Calculated properties

HISS predicts that CaIr$_{2}$SiGe (I4mm, No. 107) has a near-Fermi-level density of states (DOS, window half-width ≈ 0.2 eV) of 0.200 states/eV per atom. PBEsol gives Ba$_{2}$SiS$_{2}$Se$_{2}$ (P2$_{1}$/m, No. 11) a Debye temperature from elastic constants of 218.2 K. BLYP predicts that ordered LiMg$_{0.5}$Zn$_{0.5}$Sb (P-4m2, No. 115) has a Debye temperature from elastic constants of 287.6 K. HSE06 gives molybdenum(VI) sulfide (Imma, No. 74) (remark: without LO-TO splitting) a highest Γ-point phonon frequency of 473 cm⁻¹. LDA gives YFeC (P4/nmm) a calculated energy gap of 0.0 eV. HSE06 predicts that α-molybdenum monoboride (biaxially strained by +1.6% in the (100) plane, cell otherwise fixed) has a wavenumber of the lowest-lying optical phonon at the Brillouin zone centre (negative if imaginary) of 156.8 cm⁻¹. r²SCAN gives Ba$_{2}$InPO$_{6}$ (Fm-3m, No. 225) (lattice parameters set to Ba$_{2}$InSbO$_{6}$ values) an average nearest-neighbor distance ⟨d$_{NN}$⟩ of 2.094 Å and a mean bond length between the P site and its 6 nearest neighbours of 1.818 Å. LDA gives A15 V$_{3}$Ir a near-Fermi-level density of states (DOS, window half-width ≈ 0.2 eV) of 0.668 states/eV per atom. B3PW91 gives LaIn$_{2}$BiTeS$_{3}$ (Pm, No. 6) a calculated energy gap of 1.3 eV. vdW-DF3-opt1 gives zinc blende beryllium monoxide (at 8 gigapascals) an average volume per atom of 7 Å³ per atom. Experimentally, BeO (P63mc) at ambient pressure has a volume of 6.90 Å³/atom (diffraction). r²SCAN gives zinc orthogermanate (Pbam, No. 55) an average volume per atom of 10 Å³ per atom. In experiments on Zn2GeO4 (R-3), the volume is 13.41 Å³/atom (diffraction). PBEsol gives ordered Sc$_{0.5}$In$_{0.5}$N (Pmm2, No. 25) a low-frequency dielectric constant of 46.